Formula; Symmetry; Case; Functional; Result; lab value
MnFeCo3Ni3; P-4m2, #115; -; PBE; "unit cell dimension a 3.561 Å; lattice parameter c 7.042 Å; calculated density 8.623 g/cm3; mean nearest-neighbour distance 2.495 Å; shortest Ni–X distance (X in the first shell) 2.486 Å; maximum first-shell bond length around nickel 2.521 Å"; -
Al4Te2SeS; P3m1; -; PBE+D3(BJ); "unit cell dimension a 3.860 Å; lattice parameter c 16.46 Å; calculated density 3.707 g/cm3; mean nearest-neighbour distance 2.517 Å; shortest Te–X distance (X in the first shell) 2.624 Å; maximum first-shell bond length around tellurium 2.624 Å"; -
Mn2As; P4/nmm, #129; +1.2% strain applied along the [110] axis; PBEsol; "unit cell dimension a 3.566 Å; lattice parameter c 6.221 Å; calculated density 7.758 g/cm3; mean nearest-neighbour distance 2.406 Å; shortest Mn–X distance (X in the first shell) 2.400 Å; maximum first-shell bond length around manganese 3.138 Å"; unstrained Mn2As (Cu2Sb type, P4/nmm): a = 3.76, c = 6.27 Å
PbSi4CGe4; R3m; -; rev-vdW-DF2; "unit cell dimension a 3.567 Å; lattice parameter c 56.86 Å; calculated density 4.947 g/cm3; mean nearest-neighbour distance 2.308 Å"; -
Rb3NiF5; P4/mbm, #127; -; PBE+U; "unit cell dimension a 7.509 Å; lattice parameter c 6.491 Å"; -
Cd2SnMgO4; P4mm, #99; pressurized to 5 GPa; PBE; "unit cell dimension a 3.937 Å; lattice parameter c 7.117 Å; calculated density 6.501 g/cm3; mean nearest-neighbour distance 2.127 Å; shortest Cd–X distance (X in the first shell) 2.290 Å; maximum first-shell bond length around cadmium 2.303 Å"; -
sinoite (Si2N2O); -; -; PBEsol; "unit cell dimension a 8.921 Å; unit cell dimension b 5.518 Å; lattice parameter c 4.865 Å; calculated density 2.779 g/cm3; mean nearest-neighbour distance 1.669 Å"; a = 8.871, b = 5.491, c = 4.85 Å (diffraction, on the paper's own axes), density = 2.84 g/cm³ (sinoite, calculated from X-ray cell)
VSe2; -; 2D form; PBE; "unit cell dimension a 3.345 Å; mean nearest-neighbour distance 2.494 Å; thickness d from the bottommost to the topmost atom 3.156 Å"; -
GaAl5P6; Cm; -2.4% uniaxial strain along [010]; PBEsol; "unit cell dimension a 20.23 Å; unit cell dimension b 3.775 Å; lattice parameter c 6.744 Å; calculated density 2.679 g/cm3; mean nearest-neighbour distance 2.351 Å; shortest Al–X distance (X in the first shell) 2.351 Å"; -
HfZr2SiO8; I-4, #82; -; PBE; "unit cell dimension a 4.983 Å; lattice parameter c 10.52 Å; calculated density 6.574 g/cm3; mean nearest-neighbour distance 1.894 Å; shortest Si–X distance (X in the first shell) 1.678 Å; maximum first-shell bond length around silicon 1.678 Å"; -
Ge2Si3; Imm2, #44; -0.5% strain applied along the [001] axis; r2SCAN; "unit cell dimension a 3.911 Å; unit cell dimension b 3.913 Å; lattice parameter c 27.46 Å; calculated density 3.627 g/cm3; mean nearest-neighbour distance 2.382 Å; shortest Si–X distance (X in the first shell) 2.365 Å"; -
HfSiO4; I41/amd, #141; -; PBEsol; "unit cell dimension a 6.561 Å; lattice parameter c 5.961 Å; calculated density 7.003 g/cm3; mean nearest-neighbour distance 1.710 Å; shortest Hf–X distance (X in the first shell) 2.104 Å; maximum first-shell bond length around hafnium 2.249 Å"; a = 6.572, c = 5.963 Å (zircon), density = 7 g/cm³ (hafnon, zircon type)
Sn3SeO6; P-1, #2; -; rev-vdW-DF2; "unit cell dimension a 5.616 Å; unit cell dimension b 7.234 Å; lattice parameter c 8.266 Å; calculated density 5.368 g/cm3; mean nearest-neighbour distance 1.938 Å; shortest Sn–X distance (X in the first shell) 2.166 Å"; -
In2Al2S5O; C2, #5; +2% strain applied along the [100] axis; PBEsol; "unit cell dimension a 10.95 Å; unit cell dimension b 6.069 Å; lattice parameter c 6.433 Å; calculated density 4.274 g/cm3; mean nearest-neighbour distance 2.254 Å; shortest Al–X distance (X in the first shell) 2.037 Å"; -
ScHf5; P-62m, #189; pressurized to 4 GPa; PBE; "unit cell dimension a 5.496 Å; lattice parameter c 4.986 Å; calculated density 11.94 g/cm3; mean nearest-neighbour distance 3.090 Å; shortest Hf–X distance (X in the first shell) 3.086 Å; maximum first-shell bond length around hafnium 3.222 Å"; -
PtCo3Ge2Si2; Pm, #6; +2% strain applied along the [001] axis; r2SCAN; "unit cell dimension a 5.272 Å; unit cell dimension b 3.243 Å; lattice parameter c 6.145 Å; calculated density 9.060 g/cm3; mean nearest-neighbour distance 2.327 Å; shortest Co–X distance (X in the first shell) 2.241 Å"; -
InGa3Se3S; P3m1, #156; ε_biax = +0.75% in the (0001) plane; PBE+D3(BJ); "unit cell dimension a 3.821 Å; lattice parameter c 15.87 Å; calculated density 4.907 g/cm3; mean nearest-neighbour distance 2.501 Å; shortest Ga–X distance (X in the first shell) 2.418 Å; maximum first-shell bond length around gallium 2.612 Å"; -
KScNb2O6; P4/mmm; -; PBE; "unit cell dimension a 4.021 Å; lattice parameter c 7.940 Å; calculated density 4.734 g/cm3; mean nearest-neighbour distance 2.147 Å"; -
WNbO4; Cmmm, #65; -1.5% strain applied along the [010] axis; PBEsol; "unit cell dimension a 6.961 Å; unit cell dimension b 6.924 Å; lattice parameter c 2.782 Å; calculated density 8.439 g/cm3; mean nearest-neighbour distance 1.976 Å; shortest O–X distance (X in the first shell) 1.954 Å"; -
SnGe; F-43m; at 4.5 GPa; PBE; "unit cell dimension a 6.047 Å; calculated density 5.748 g/cm3; mean nearest-neighbour distance 2.618 Å; shortest interatomic distance involving Sn 2.618 Å"; -
TaNbN2; C2, #5; ε_biax = -0.5% in the (010) plane; PBE; "unit cell dimension a 10.73 Å; unit cell dimension b 5.255 Å; lattice parameter c 5.807 Å; calculated density 10.93 g/cm3; mean nearest-neighbour distance 2.088 Å; shortest Ta–X distance (X in the first shell) 2.043 Å"; -
BaS3; P-421m, #113; -; PBEsol; "unit cell dimension a 6.825 Å; lattice parameter c 4.124 Å; calculated density 4.037 g/cm3; mean nearest-neighbour distance 2.358 Å"; a = 6.871, c = 4.168 Å (single crystal, X-ray diffraction), density = 3.94 g/cm³ (single crystal, X-ray density, X-ray diffraction)
In2BAs3; P3m1, #156; -0.5% strain applied along the [0001] axis; PBEsol; "unit cell dimension a 4.001 Å; lattice parameter c 9.987 Å; calculated density 5.580 g/cm3; mean nearest-neighbour distance 2.354 Å; shortest In–X distance (X in the first shell) 2.550 Å; maximum first-shell bond length around indium 2.612 Å"; -
MoSSe; -; 2D form; PBEsol; "unit cell dimension a 3.202 Å; mean nearest-neighbour distance 2.435 Å; thickness d from the bottommost to the topmost atom 3.224 Å; shortest S–X distance (X in the first shell) 2.397 Å; maximum first-shell bond length around sulfur 2.397 Å"; -
MgCdPb2O4; Pm; -; PBE; "unit cell dimension a 5.388 Å; unit cell dimension b 3.564 Å; lattice parameter c 8.309 Å; calculated density 6.490 g/cm3; mean nearest-neighbour distance 2.104 Å; lattice parameter β (conventional cell) 99.50 degrees"; -
V9Au2Al; Pmmm, #47; -; PBE; "unit cell dimension a 4.842 Å; unit cell dimension b 4.854 Å; lattice parameter c 14.54 Å"; -
HfW3S4O4; Cmmm, #65; ε_biax = +0.75% in the (001) plane; PBE; "unit cell dimension a 7.039 Å; unit cell dimension b 8.630 Å; lattice parameter c 6.070 Å; calculated density 8.307 g/cm3; mean nearest-neighbour distance 2.178 Å; shortest S–X distance (X in the first shell) 2.404 Å"; -
Sc6CoTe2; P-62m, #189; -1.5% strain applied along the [0001] axis; PBEsol; "unit cell dimension a 7.682 Å; lattice parameter c 3.641 Å; calculated density 5.211 g/cm3; mean nearest-neighbour distance 2.804 Å; shortest Co–X distance (X in the first shell) 2.570 Å; maximum first-shell bond length around cobalt 2.570 Å"; unstrained Sc6CoTe2 (P-62m): a = 7.718 Å (polycrystal, 295 K, powder X-ray diffraction)
chalcopyrite AgAlTe2; -; -; PBEsol; "unit cell dimension a 6.273 Å; lattice parameter c 12.11 Å; calculated density 5.436 g/cm3; mean nearest-neighbour distance 2.659 Å"; a = 6.29, c = 11.83 Å (experiment)
rutile NiF2; P42/mnm; +1.6% uniaxial strain along [110]; PBEsol; "unit cell dimension a 4.677 Å; lattice parameter c 3.020 Å; calculated density 4.863 g/cm3; mean nearest-neighbour distance 1.992 Å; shortest Ni–X distance (X in the first shell) 1.984 Å; maximum first-shell bond length around nickel 2.012 Å"; "unstrained NiF2 (P42/mnm): density = 4.7 g/cm³ (298 K); unstrained NiF2 (rutile, P42/mnm): a = 4.65, c = 3.08 Å"
Pb2SbBr; P3m1, #156; -; r2SCAN; "unit cell dimension a 4.539 Å; lattice parameter c 8.684 Å; calculated density 6.603 g/cm3; mean nearest-neighbour distance 3.097 Å; shortest Br–X distance (X in the first shell) 3.134 Å; maximum first-shell bond length around bromine 3.525 Å"; -
In2SbAs; P-4m2, #115; P-4m2 site ordering, fraction of unlike pairs = 33%; PBE; "unit cell dimension a 4.538 Å; lattice parameter c 12.80 Å; calculated density 5.370 g/cm3; mean nearest-neighbour distance 2.762 Å"; -